Calculated properties

At the LDA level, Sr2PdAuN in P4/mmm shows a formation energy of -0.51 eV per atom.
At the LDA level, tetragonal rutile VO2 shows a DOS within ~0.2 eV of EF of 0.624 states/eV per atom, a spin polarization ratio near the Fermi energy of 59.59 % and a largest local spin magnetic moment μ_spin of 0.745 μ_B.
At the HSE06 level, Sr4As2ClBr in P2/m shows an average volume per atom of 32.6 Å3/atom.
At the PBEsol level, SrLaAg2Sb2 in P-3m1, no. 164 (constrained to the SrLaPd2Sb2 lattice) shows a DOS within ~0.2 eV of EF of 0.370 states/eV per atom.
At the PBEsol level, cubic Na3Sb ((001) in-plane biaxial strain of +1.5%) shows an average volume per atom of 26.1 Å3/atom. Experimentally, unstrained Na3Sb (P63/mmc) has a volume of 29.48 Å³/atom (diffraction).
According to r²SCAN, Ru5Ge in P2/m, no. 10 (+2% uniaxial strain parallel to [010]) has a DOS within ~0.2 eV of EF of 1.028 states/eV per atom, an energy difference ΔE with respect to the unstrained lattice of 4.002 meV/atom and a uniaxial normal stress (compression negative) of 4.832 GPa.
At the HSE06 level, ScInSe2 in P6_3/mmc, no. 194 ((0001) in-plane biaxial strain of +2%) shows a lattice constant a of 3.983 Å, a unit-cell edge length c of 15.27 Å, a ρ of 5.029 g/cm3, an average nearest-neighbor distance of 2.874 Å, a smallest first-neighbour distance of scandium of 2.741 Å and a longest Sc–X distance (X = first-shell neighbor) of 2.741 Å.
At the LDA level, Te2Se in P63mc (+3% uniaxial strain along [1-100], other dimensions held) (remark: without LO-TO splitting) shows a highest Γ-point phonon frequency of 189 cm⁻¹.
At the PET-OMat-S (machine-learned potential) level, Cd4Se3Te in Pmm2, no. 25 shows an average lattice thermal conductivity at 300 K of 4.948 W m-1 K-1 and an isotropic average of the lattice thermal conductivity tensor at 300 K in the absence of isotopic disorder of 5.009 W m-1 K-1.
At the PBEsol+D3(BJ) level, Ge3Si2C in I-4m2, no. 119 (ε_biax = +1% in the (001) plane, all other strains zero) shows a theoretical band gap Eg of 0.00 eV.
According to rev-vdW-DF2, HfSHBr in R3m, no. 160 has a theoretical band gap Eg of 2.19 eV.
According to r²SCAN, NiAs-type AuSn (+1% strain along [0001], no Poisson relaxation) has a lowest ω_opt(Γ) (< 0 if imaginary) of 48.36 cm⁻¹.
At the PBEsol level, YScIn2N4 in R-3m, no. 166 (+0.8% uniaxial strain parallel to [0001]) shows an average volume per atom of 12.6 Å3/atom.
At the PET-OMat-S (machine-learned potential) level, Nb2Co2GaBi in I-42d, no. 122 shows a formation energy of -0.17 eV per atom.
According to HSE06+D3, CaOBr in C2/m, no. 12 (remark: without LO-TO splitting) has a highest Γ-point phonon frequency of 943 cm⁻¹.
According to r²SCAN, Mg3ZnTe4 in P-43m, no. 215 ((111) in-plane biaxial strain of +1.5%) has a lattice constant a of 6.420 Å, a ρ of 4.072 g/cm3, an average nearest-neighbor distance of 2.730 Å, a smallest first-neighbour distance of tellurium of 2.677 Å, a longest Te–X distance (X = first-shell neighbor) of 2.816 Å and a strain component in the direction normal to (111) of -1.119 %.
According to r²SCAN, fergusonite LaNbO4 in C2/c, no. 15 ((001) in-plane biaxial strain of -2.4%) has a static εr of 22.2. In the lab, unstrained LaNbO4 (C2/c) shows a static permittivity of 20 (ceramic, microwave frequency).
At the r2SCAN+D3(BJ) level, Se3S in P1, no. 1 shows a theoretical band gap Eg of 1.64 eV.
According to r2SCAN-L, Ni3Ga2Al in P4/mmm, no. 123 has a DOS within ~0.2 eV of EF of 0.435 states/eV per atom.
According to r²SCAN, YAgNi in Imma, no. 74 has a ρ of 7.783 g/cm3, an average nearest-neighbor distance of 2.764 Å, a lattice constant a of 5.369 Å, a lattice constant b of 5.545 Å, a unit-cell edge length c of 7.322 Å and a mean bond length between the Ag site and its 12 nearest neighbours of 2.919 Å.
According to Stillinger-Weber (force field), Cd3ZnS2Te2 in Pmm2 has a B0 of 55 GPa.
According to MACE-MPA-0+D3(BJ) (machine-learned potential), In4AlP5 in I-4m2, no. 119 has a formation energy of -0.25 eV per atom.
At the HSE06 level, DyCu4In in F-43m, no. 216 shows a theoretical band gap Eg of 0.00 eV.
According to r2SCAN+rVV10, Nb2PdSi2 in Immm, no. 71 (+0.75% uniaxial strain parallel to [100]) has an average volume per atom of 15.2 Å3/atom.
According to HSE06, Mn2P in I4/mcm, no. 140 has a DOS within ~0.2 eV of EF of 0.642 states/eV per atom.
At the N12 level, Rb3OI in Pm-3m shows a hole conductivity effective mass (directional harmonic mean) of 1.090 m₀, a G_VRH of 10.93 GPa, a modulus of elasticity (Hill average) of 26.81 GPa, an elastic stiffness coefficient c11 of 33.17 GPa and an elastic stiffness coefficient c12 of 7.89 GPa.
According to HSE06, Mn5HgS2Te4 in P3m1, no. 156 (constrained to the Cd5HgS2Te4 lattice) has a net spin moment of 2.08 μB/atom.
According to HSE06, NbPt2 in Fd-3m, no. 227 (constrained to the NbCo2 lattice) (remark: without LO-TO splitting) has a highest Γ-point phonon frequency of 511 cm⁻¹.
According to MS0, Na2ScSbS4 in P2/m, no. 10 has a formation energy of -1.32 eV per atom.
According to optB86b-vdW, AgCuMn2O4 in P-6m2, no. 187 (remark: not the ground state) has a DOS within ~0.2 eV of EF of 0.491 states/eV per atom, a spin polarization ratio near the Fermi energy of 81.57 % and a largest local spin magnetic moment μ_spin of 3.656 μ_B.
According to TM, CoSi2 in I4/mcm has a theoretical band gap Eg of 0.00 eV.
According to MACE-MPA-0 (machine-learned potential), HfZr3P2 in I4mm, no. 107 has an elastic stiffness coefficient c44 of 79.74 GPa, a Poisson's ratio νH in the Hill approximation of 0.312, a longitudinal wave velocity of the polycrystalline aggregate of 5.929 km s⁻¹, a transverse elastic wave velocity in the polycrystal of 3.096 km s⁻¹ and a θD^el of 393.5 K.